Calculations on CaF2-type NiSi2 with GGA-PBEsol yield a mean density of states in a window of roughly ±0.2 eV centred on E_F of 0.298 states/eV per atom, a Fermi-surface average of v_F of 6.649 10⁵ m/s, a direction-averaged Drude plasma frequency of 5.555 eV and a ρ × λ (directional average) of 12.82 10⁻¹⁶ Ω m². As measured, it has a plasma energy of 4.6 eV (Drude fit to optical constants). With HSE06 hybrid DFT, we obtain for InBNP (P3m1) (at 5 GPa) a computed lowest direct bandgap of 0.730 eV. With HSEsol, we obtain for Pb2HfTiO6 (P4/mmm) a computed lowest direct bandgap of 2.755 eV. Calculations on the zirconium molybdenum oxide ZrMo2O8 (C2/c) with GGA-PBE yield an electron effective mass of 1.65 m₀.